DFT results

| crystal | space group | system | experimental value | theory | remark | result |
|---|---|---|---|---|---|---|
| V2Ba2Se2OF2 | I4/mmm | uniaxially strained by -1.5% along [100] | - | HSE06 | not the ground state | largest spin moment on one atom 2.386 μB; energy relative to the unstrained cell 1.727 meV/atom; uniaxial stress, positive in tension -1.924 GPa |
| CdK2Te2 | Ibam | - | - | r2SCAN+SOC | - | volume 38.5 Å³/atom |
| GaNiPdSc | F-43m | - | - | r2SCAN | without LO-TO splitting | highest zone-center phonon frequency 256 cm-1 |
| Mg2AuAs | Fm-3m | - | - | PBEsol | - | lowest optical phonon at the zone centre (negative if imaginary) 47.07 cm⁻¹ |
| Y2InSc2N5 | I4mm | - | - | PET-OMAD-S (machine-learned potential) | - | formation energy -1.49 eV/atom |
| moganite (silicon(IV) oxide) | - | - | volume 12.67 Å³/atom (298 K, diffraction) | PBEsol | - | volume 13.0 Å³/atom |
| stannite SnHgCu2S4 | - | (001) biaxial strain, ε∥ = +1.5%, ε⊥ = 0 | unstrained SnHgCu2S4 (I-42m): band gap 0.83 eV (powder, UV/Vis/NIR diffuse reflectance) | HSE06 | - | computed smallest direct gap 0.735 eV; energy relative to the unstrained cell 4.429 meV/atom; mean in-plane stress, positive in tension 2.149 GPa |
| ordered Mg0.2Cd0.4Zn0.4O | R3m | (10-10)-plane biaxial strain: -1% | - | SevenNet-0+D3(BJ) (machine-learned potential) | - | lowest optical phonon at the zone centre (negative if imaginary) 34.45 cm⁻¹ |
| TiMo5AlAg | Pmm2 | - | - | PBEsol+DMFT | - | largest lasting moment of a d shell in the paramagnet 0.138 μB; largest instantaneous moment of a d shell 1.778 μB; mass enhancement of the quasiparticles 1.131 |
| ZnHg6Te7 | R3m | - | - | PET-OMAD-S (machine-learned potential) | - | volume 33.7 Å³/atom |
| PtSr2H4 | I4/mmm | - | - | PET-OMAD-S (machine-learned potential) | - | formation energy -0.63 eV/atom |
| In3P2Sb | P-4m2 | - | - | HSE06 | - | density 5.119 g/cm³; mean distance to the nearest neighbour 2.633 Å; lattice constant a 4.328 Å; lattice constant c 18.30 Å; mean distance from the In site to its 4 nearest neighbours 2.650 Å |
| Al2Mg6La | P4/mmm | - | - | vdW-DF-cx | - | formation energy -0.13 eV/atom |
| NbCu | P4/mmm | - | - | r2SCAN+SOC | - | density of states within about 0.2 eV of the Fermi level 0.840 states/eV per atom; mean Fermi velocity 5.163 10⁵ m/s |
| BaIn2TeSe3 | C2 | - | - | PBEsol | - | computed band gap 1.56 eV |
| Rh3Ir5 | P4/mmm | - | - | SevenNet-l3i5 (machine-learned potential) | - | bulk modulus 298 GPa |
| Sc3Au2Pt | P4/mmm | - | - | LAK | doubtful: it includes the strain energy of another functional's geometry | formation energy -0.96 eV/atom |
| Sr2HfSe4 | I4/mmm | on the lattice of Ba2HfSe4 | - | HSE12 | - | computed smallest direct gap 1.668 eV |
| Zr2CuB2 | Cmmm | on the lattice of Ti2CuB2 | - | PBEsol | - | density of states within about 0.2 eV of the Fermi level 0.450 states/eV per atom; Drude plasma energy (mean over directions) 4.790 eV; resistivity times mean free path, ρλ (mean over directions) 10.89 10⁻¹⁶ Ω m² |
| CaRb2ClI3 | Immm | - | - | r2SCAN | - | mean electron effective mass 0.36 m_e |
| Ta2Ba2O7 | Imma | sheared by +3.6% between the [001] and [010] axes | - | evGW0@r2SCAN | - | computed band gap 4.81 eV |
| CaSrAsI | R3m | - | - | PBEsol | without LO-TO splitting | highest zone-center phonon frequency 201 cm-1 |
| In3Cu6Nb2Ta | Cmmm | - | - | HSE06 | - | volume 15.8 Å³/atom |
| Sc3InAlN5 | I4mm | - | - | PET-MAD-S 1.6 (machine-learned potential) | without LO-TO splitting | highest zone-center phonon frequency 782 cm-1 |
| SnV2TiS8 | P2/m | - | - | LDA | - | net magnetic moment 0.13 μB/atom |
| LiIBr2 | R-3m | - | - | LDA | - | computed band gap 0.35 eV |
| Fe2LiSiP | I4mm | - | - | PBEsol | - | bulk modulus 142 GPa |
| PtAuScMg | P4mm | - | - | PBEsol | without LO-TO splitting | highest zone-center phonon frequency 298 cm-1 |
| TiTa2Mo6 | P-31m | - | - | EAM (force field) | - | bulk modulus 223 GPa |
| ZrTiSe6 | Pm | - | - | r2SCAN+D3(BJ) | - | mean distance from Zr to its 8 nearest neighbours 2.760 Å; mean distance from Ti to its 8 nearest neighbours 2.689 Å |
| Al2BP2As | P3m1 | - | - | PBEsol | - | elastic constant C13 50.32 GPa; elastic constant C33 217.6 GPa; elastic constant C44 45.82 GPa; Poisson's ratio (Hill average) 0.257; Vickers hardness (empirical estimate) 8.264 GPa; longitudinal speed of sound in a polycrystal 7.395 km/s |
| pyrite platinum diphosphide | - | - | - | HISS | - | computed band gap 2.15 eV |